First-principles data

According to DFT-PBE, BiIn7Au4 in Amm2 has a unit cell dimension a of 4.746 Å, a lattice parameter b of 9.582 Å, a cell parameter along the c axis of 13.41 Å, a mass density of 9.803 g/cm^3, an avg. NN distance r_NN of 2.880 Å and a minimum first-shell distance around In of 2.840 Å.
According to DFT-PBEsol, AlInO3 in R3 ((0001)-plane biaxial strain: -1%) has a unit cell dimension a of 5.041 Å, a cell parameter along the c axis of 15.08 Å, a mass density of 5.697 g/cm^3, an avg. NN distance r_NN of 1.940 Å, a minimum first-shell distance around Al of 1.872 Å and a first-shell Al bond distance (max.) of 1.993 Å.
At the DFT-PBEsol level, YbSnWO6 in P4mm shows a unit cell dimension a of 3.862 Å, a cell parameter along the c axis of 8.021 Å, a mass density of 7.935 g/cm^3, an avg. NN distance r_NN of 1.979 Å, a minimum first-shell distance around W of 1.857 Å and a first-shell W bond distance (max.) of 1.933 Å.
At the DFT (LDA) level, SnGe2SiO8 in C2/m ((001)-plane biaxial strain: +1.5%) shows a unit cell dimension a of 8.829 Å, a lattice parameter b of 5.911 Å, a cell parameter along the c axis of 4.368 Å, a mass density of 6.121 g/cm^3, an avg. NN distance r_NN of 1.839 Å and a minimum first-shell distance around Sn of 2.010 Å.
According to DFT-PBEsol, Hg2Zn2STe3 in Pm has a unit cell dimension a of 7.471 Å, a lattice parameter b of 4.319 Å, a cell parameter along the c axis of 7.562 Å, a mass density of 6.816 g/cm^3, an avg. NN distance r_NN of 2.570 Å and a ∠(a, c) of the conventional cell of 109.1 °.
Measurements on CaLiN (Pnma) find a = 8.493, b = 3.682, c = 5.55 Å (powder X-ray diffraction, on the paper's own axes). According to DFT-PBEsol, CaLiN in Pnma ((001)-plane biaxial strain: -1%) has a unit cell dimension a of 8.329 Å, a lattice parameter b of 3.594 Å, a cell parameter along the c axis of 5.527 Å, a mass density of 2.450 g/cm^3, an avg. NN distance r_NN of 2.167 Å and a minimum first-shell distance around Li of 2.048 Å.
In the lab, SiO2 (amorphous, fused quartz glass) at ambient pressure shows a density of 2.2 g/cm³ (293 K). At the DFT-PBEsol level, SiO2 (silica) in I4/mmm (at p = 12 GPa) shows a unit cell dimension a of 8.652 Å, a cell parameter along the c axis of 5.211 Å, a mass density of 2.046 g/cm^3, an avg. NN distance r_NN of 1.573 Å, a minimum first-shell distance around O of 1.570 Å and a first-shell O bond distance (max.) of 1.581 Å.
At the DFT-PBEsol level, TiSi3C4 in R3m shows a unit cell dimension a of 3.123 Å, a cell parameter along the c axis of 31.14 Å, a mass density of 3.412 g/cm^3 and an avg. NN distance r_NN of 1.903 Å.